First-principles data

WRuIrCo [Pmmm, orthorhombic], at the lattice parameters of NbRuIrCo by PBE -> magnetic moment 0.0 μB/atom
Zr3VO8 [Pm-3m], at 4 GPa by r2SCAN -> magnetic moment 0.1 μB/atom
EuAl2Si2 [P-3m1] by LDA -> magnetic moment 1.4 μB/atom [expt.: saturation moment per atom = 1.4 μB (single crystal, in a saturating field, 2 K, SQUID magnetisation)]
Pd2CoNi [P3m1] by BLYP -> magnetic moment 0.8 μB/atom
CrVSe4 [Imma, orthorhombic], under 2 GPa pressure by HSE06 (remark: doubtful: the run may have ended in a false, metastable or unconverged electronic or spin state) -> magnetic moment 0.5 μB/atom
thiospinel FeCr2S4, under 4 GPa pressure by vdW-DF-cx -> magnetic moment 0.3 μB/atom [expt.: FeCr2S4 (spinel, Fd-3m) at ambient pressure: saturation moment per atom = 0.227 μB]
VN [Fm-3m, cubic], at the lattice parameters of NbN by PBEsol (remark: doubtful) -> magnetic moment 0.2 μB/atom
WVO4 [I-4m2, tetragonal] by LAK -> magnetic moment 0.5 μB/atom